Simulation summary

Formula & Space group & Case & Method & Result & observed \\
\hline
β-bismuth monoiodide & - & (100) in-plane biaxial strain of +1% & r2SCAN+D3(BJ) & V/N 41.3 Å^3/atom & unstrained BiI (C2/m): volume = 39.78 Å³/atom (diffraction) \\
rhombohedral indium aluminum phosphide (In$_3$AlP$_4$) & R3m & biaxially strained by +2% in the (0001) plane, cell otherwise fixed & GGA-PBEsol & ⟨d$_{NN}$⟩ 2.504 Å; shortest P–X distance (X in the first shell) 2.373 Å; longest center-to-vertex distance in the P coordination polyhedron 2.577 Å & - \\